WSeTe (space group P-6m2), neutral Se-on-W antisite (next to 6 Se), 24-atom cell by PBE+D3(BJ) -> calculated max. energy gap near EF 0.256 eV, calculated electronic gap between occupied and empty levels 0.000 eV
W2S3Se (space group P3m1), As substituting for Se, 1 in 4 by r2SCAN (remark: doubtful: the moment doesn't fit the electron count, so bands are partly filled on this k-mesh) -> calculated max. energy gap near EF 0.743 eV, calculated electronic gap between occupied and empty levels 0.000 eV
GaAlAs2 (space group Cm), neutral V_Al center (site 1 of 3), 36-atom supercell by PBEsol+D3(BJ) -> calculated max. energy gap near EF 0.719 eV, calculated electronic gap between occupied and empty levels 0.000 eV
HfZrGe2O8 (space group I-4), neutral V_Ge center (site 2 of 2), 24-atom supercell by PBE -> calculated max. energy gap near EF 3.281 eV, calculated electronic gap between occupied and empty levels 0.324 eV
In2GaAlN4 (space group I-4), Hg_Ga center, sublattice concentration 1/4 by PBEsol+D3 -> calculated max. energy gap near EF 0.527 eV, calculated electronic gap between occupied and empty levels 0.000 eV
Sc3AlIn2N6 (space group Cm) by LAK -> calculated max. energy gap near EF 2.014 eV, calculated electronic gap between occupied and empty levels 2.014 eV
zinc-blende cadmium(II) sulfide, N_S center, sublattice concentration 1/16 by PBEsol -> calculated max. energy gap near EF 1.046 eV, calculated electronic gap between occupied and empty levels 0.000 eV; vs expt.: undoped CdS (β, zincblende, F-43m): band gap = 2.5 eV
HgP4 (space group P2_1/c), S_P center (next to 2 P), sublattice concentration 1/24 by PBEsol+D3(BJ) -> calculated max. energy gap near EF 0.574 eV, calculated electronic gap between occupied and empty levels 0.000 eV
HfSiC2 (space group R3m), neutral Si-on-Hf antisite, 28-atom cell by HSE06@PBE -> calculated max. energy gap near EF 2.139 eV, calculated electronic gap between occupied and empty levels 2.139 eV
chalcopyrite AgGaS2 (space group I-42d) by PBE+D3(BJ) -> calculated max. energy gap near EF 1.035 eV, calculated electronic gap between occupied and empty levels 1.035 eV; vs expt.: band gap = 2.62 eV (298 K)
Al4AsP3 (space group P-43m), neutral As-on-P antisite, 32-atom cell by HSE06@PBE (remark: doubtful) -> calculated max. energy gap near EF 1.958 eV
ScInAl2N4 (space group R-3m) by PBEsol -> calculated max. energy gap near EF 1.438 eV, calculated electronic gap between occupied and empty levels 1.438 eV
α-cristobalite SiO2 (space group P41212) by PBE0@PBE -> calculated max. energy gap near EF 8.133 eV, calculated electronic gap between occupied and empty levels 8.133 eV; vs expt.: SiO2 (α-quartz, P3121): band gap = 8.9 eV
HfPtSi (space group F-43m), neutral Si_i center, 24-atom supercell by PBE0@PBE -> calculated max. energy gap near EF 0.936 eV, calculated electronic gap between occupied and empty levels 0.936 eV
antiferrodistortive strontium titanium oxide, neutral Ti_Sr center, 40-atom supercell by PBEsol (remark: doubtful: the moment doesn't fit the electron count, so bands are partly filled on this k-mesh) -> calculated max. energy gap near EF 2.233 eV, calculated electronic gap between occupied and empty levels 0.000 eV; vs expt.: undoped SrTiO3 (perovskite, I4/mcm): band gap = 3.26 eV (single crystal, 3 K, optical absorption)
orthorhombic calcium dihydride, neutral V_H center (4-fold site), 24-atom supercell by PW91 (remark: doubtful) -> calculated max. energy gap near EF 2.081 eV, calculated electronic gap between occupied and empty levels 0.788 eV
indium(II) telluride, Pb_In center in a sheet, 12.5% Pb doping by PBEsol -> calculated max. energy gap near EF 0.507 eV, calculated electronic gap between occupied and empty levels 0.000 eV
Pb2HfZrO6 (space group R3m), neutral Hf_Pb center (site 1 of 2), 30-atom supercell by PBEsol (remark: doubtful: the moment doesn't fit the electron count, so bands are partly filled on this k-mesh) -> calculated max. energy gap near EF 2.977 eV, calculated electronic gap between occupied and empty levels 0.000 eV
GaAl2N3 (space group P3m1), Sn_Al center (site 2 of 2), sublattice concentration 1/8 by HSE06 -> calculated max. energy gap near EF 3.150 eV, calculated electronic gap between occupied and empty levels 0.000 eV; vs expt.: GaAl2N3 (alloy, P63mc): band gap = 4.87 eV (film, optical transmittance and reflectance)
LaOH (space group P4/nmm), Cl_O center, sublattice concentration 1/8 by LDA (remark: doubtful) -> calculated max. energy gap near EF 1.997 eV
InAl3O6 (space group R3), neutral O vacancy (3-fold site), 40-atom cell by PBE -> calculated max. energy gap near EF 1.907 eV, calculated electronic gap between occupied and empty levels 1.907 eV
Zn3S2Se (space group P3m1), neutral S_Zn center (site 5 of 6), 36-atom supercell by PBEsol -> calculated max. energy gap near EF 1.123 eV, calculated electronic gap between occupied and empty levels 1.123 eV
Zr3SiO8 (space group Cmmm), Bi_Zr center (site 2 of 2), sublattice concentration 1/6 by PBEsol -> calculated max. energy gap near EF 1.792 eV, calculated electronic gap between occupied and empty levels 0.000 eV
wurtzite gallium(III) nitride (space group P6_3mc), Fe_Ga center, sublattice concentration 1/24 by PBEsol -> calculated max. energy gap near EF 1.077 eV, calculated electronic gap between occupied and empty levels 1.077 eV; vs expt.: undoped GaN (P63mc): band gap = 3.4 eV (bulk)
MgCd2ZnS4 (space group P3m1), neutral S vacancy (next to 3 Cd and 1 Zn), 32-atom cell by HSE06 -> calculated max. energy gap near EF 2.209 eV, calculated electronic gap between occupied and empty levels 2.209 eV
TeSe (space group P3_221), neutral V_Se center, 24-atom supercell by PBEsol -> calculated max. energy gap near EF 0.205 eV, calculated electronic gap between occupied and empty levels 0.000 eV; vs expt.: undoped Se0.5Te0.5 (alloy, P3121): optical gap = 0.75 eV (approximate, nominal composition, optical absorption)
MgZnO2 (space group Pmc2_1) by HSEsol -> calculated max. energy gap near EF 3.739 eV, calculated electronic gap between occupied and empty levels 3.739 eV; vs expt.: Mg0.5Zn0.5O (alloy): band gap = 4.5 eV (film, metastable solid solution)
In4TeSeS2 (space group P3m1) by PBE0@PBE -> calculated max. energy gap near EF 1.441 eV, calculated electronic gap between occupied and empty levels 1.441 eV
rock-salt caesium chloride (space group Fm-3m), S_Cl center, sublattice concentration 1/16 by PBEsol -> calculated max. energy gap near EF 3.690 eV, calculated electronic gap between occupied and empty levels 0.000 eV; vs expt.: undoped CsCl (Pm-3m): band gap = 8.1 eV
SrSnS3 (space group Pnma), Pb_Sn center, sublattice concentration 1/8 by PBE -> calculated max. energy gap near EF 0.346 eV, calculated electronic gap between occupied and empty levels 0.346 eV
SnSi3Ge4 (space group Pmm2), Al_Si center (site 2 of 2), sublattice concentration 1/12 by LDA -> calculated max. energy gap near EF 0.350 eV, calculated electronic gap between occupied and empty levels 0.000 eV
ZnSiPAs (space group Cc), Ge_Si center, sublattice concentration 1/8 by PBEsol -> calculated max. energy gap near EF 1.041 eV, calculated electronic gap between occupied and empty levels 1.041 eV